Simulation summary

We ran DFT (r2SCAN) on MgNiTb (Cmcm, No. 63) and found that its average volume per atom is 21.1 Å^3/atom. When Mn2Se3 (C2/m, No. 12) is calculated with DFT (r2SCAN), the B_0 is 44 GPa. We ran DFT (r2SCAN) on a (0001) slab of 1T-manganese diselenide (remark: on (0001), next to Se) and found that its E_a(H2(g) dissociative adsorption, r2SCAN) is 1.655 eV, its TS energy for H2 bond scission calculated with the r2SCAN meta-GGA is 1.65 eV and its H2 dissociated-state energy with the fragments next to each other (r2SCAN meta-GGA) is 1.23 eV. We ran DFT (PBEsol) on Au6InMg3 (P2_1/m, No. 11) and found that its B_0 is 108 GPa. When CuHf6N4 (R-3m, No. 166) is calculated with DFT (r2SCAN), the G-modulus is 132 GPa and the elastic modulus (E) is 327 GPa. When a substitutional ruthenium impurity at the silver site (Ru_Ag) in Ag2GeHgSTe3 (Cm, No. 8) is calculated with the study of a defect (r2SCAN+rVV10, against HSE06's band edges), the ΔH_f of the defect at E_F = E_VBM + E_g/2 in its most favorable growth limit is 2.33 eV. We ran HSE06+TS (on r2SCAN+rVV10's structures) on 2H-tungsten diselenide (scheme: MBD-FI, parts: layers) and found that its exfoliation energy from HSE06 with the Tkatchenko–Scheffler correction is 32.2 meV/Å^2. Experimentally, Cu (Fm-3m) has a bulk modulus of 137 GPa (300 K). When copper (Cu) is calculated with DFT (PBEsol), the B_0 is 169 GPa. When Ag2CdSeSiTe3 (P1, No. 1) is calculated with TASK, the calculated TASK band gap indirectness (E_dir − E_g) is 0.00 eV. We ran HSEsol on Cd11Mg4Te16Zn (I-42m, No. 121) and found that its calculated band gap with SOC is 1.63 eV, its density is 5.34 g/cm³ and its energy relative to competing phases is 4 meV per atom. In experiments on Cd2SnO4 (Pbam), the volume is 12.51 Å³/atom (diffraction). We ran hybrid DFT (HSE06) on Sr2PbO4-type cadmium stannate and found that its average volume per atom is 12.7 Å^3/atom. We ran DFT (r2SCAN) on AlLiMg14O16 (P4/mmm, No. 123) and found that its density is 3.57 g/cm³, its energy relative to competing phases is 6 meV per atom and its E_coh is 5.30 eV/atom. We ran DFT (r2SCAN) on interstitial fluorine (F_i) in MnP-type nickel monosilicide (Pnma, No. 62) and found that its relaxation volume Ω_rel of an interstitial fluorine atom is 16.6 Å3 and its ΔM_tot of the cell on adding one F atom is 0.00 Bohr magnetons. We ran DFT (r2SCAN) on CrSb2Zr5 (I4/mcm, No. 140) and found that its average volume per atom is 21.6 Å^3/atom. We ran r2SCAN+U, scaled to measurement on MgSb2O4 (P42/mbc) and found that its r²SCAN+U emission energy E_em of Mn²⁺ is 1.66 eV. We ran DFT (r2SCAN) on a (100) slab of B1 tantalum carbide and found that its fluorine adsorption energy calculated with the r²SCAN functional is -1.666 eV.